Simulation summary

formula, symmetry, case, theory, remark, result, lab value
ZrS₃ (zirconium sulfide), P2₁/m, "nitrogen substituting for sulfur (N_S) (site 3 of 3), +2% biaxial strain in the (001) plane, 1/24 doping", B3LYP, -, theoretical HOMO-LUMO gap 1.987 eV; total spin moment ms of the cell 1 Bohr magnetons; largest local magnetic moment (spin contribution) 0.313 Bohr magnetons, -
zinc-blende InSb, F-43m, "neutral Sb interstitial, 32-atom cell, Sb-rich", LDA, -, ΔEf 2.43 eV, -
ZrTi₂N₃ (zirconium titanium nitride), P3̄m1, "niobium substituting for zirconium (Nb_Zr), 25% Nb-doped", PBEsol, -, density of states N(E) averaged over approximately EF ± 0.4 eV 0.396 states/eV per atom, -
RbTlGa₂Se₂Te₂, F222, -, PBEsol, -, theoretical energy gap 1.20 eV, -
Hf₄AgZnGa₆ intermetallic, C2/m, -, PBEsol, -, volume per atom 16.6 Å^3/atom, -
V₆GaGe (vanadium gallium germanide), Pm3̄, "neutral gallium on the germanium site (Ga_Ge), 32-atom supercell", PBEsol, -, "avg. 1NN radial relaxation around the defect (+ outward, − inward) 0.020 Å; largest host-atom relaxation distance 0.023 Å", -
InAlN₂ (indium aluminum nitride), Pmc2₁, "(010) surface, slab thickness = 11.6 Å", PBE0@PBE, -, theoretical Eg (direct) 2.754 eV, "Al0.5In0.5N (alloy, wurtzite, P63mc): optical gap = 2.56 eV (film, sputtered on sapphire, degenerate n-type 10^20-10^21 cm-3, Burstein-Moss shifted)"
VNbC₂ (vanadium niobium carbide), R3̄m, "neutral vacant niobium site (Va_Nb), 28 atoms per supercell, pure elements as reference", PET-OMAD-S (machine-learned potential), -, ΔEf 4.46 eV, -
Na₈Tl₂Cl₃F₅Br₂, Pm, -, LDA, doubtful: it includes the strain energy of another functional's geometry, mixing enthalpy with respect to R3̄m Na₄TlCl₄Br and R3̄m Na₄TlF₄Br 27.84 meV atom⁻¹, -
CaBe2As2, P-3m1, "(11-20) surface, 7.7 Å film", PBEsol+D3(BJ), -, theoretical Eg (direct) 1.819 eV, -
Ga2TeSe, P-6m2, -, PET-OMAD-S+D3(BJ) (machine-learned potential), -, volume per atom 25.4 Å^3/atom, -
HfZr3V2Re6, P3m1, -, TPSS, doubtful: it includes the strain energy of another functional's geometry, mixing enthalpy with respect to P63/mmc Hf₂VRe₃ and P63/mmc Zr₂VRe₃ 0.137 meV atom⁻¹, -
ScZnAlO₄ (scandium zinc aluminum oxide), R3m, "(112̄0) surface, slab thickness = 8.0 Å", PBE, doubtful: it includes the strain energy of another functional's geometry, surface energy γ 1.26 J/m², -
ZrSiO₄(100) surface, I4̄m2, slab thickness = 5.6 Å, RPBE, -, theoretical energy gap 3.26 eV, bulk ZrSiO4 (I41/amd): band gap = 7.1 eV (estimate from synchrotron-excited luminescence spectra)
β-Sn, I41/amd, "(110) surface, 6.2 Å film", PBE, -, vacuum work function 4.10 eV, "Sn (A5, I41/amd): work function = 4.31 eV (photoelectric)"
CaMg₂Bi₂ intermetallic, P3̄m1, "(0001) surface, slab thickness = 22.8 Å", PBEsol, -, theoretical Eg (direct) 0.655 eV, -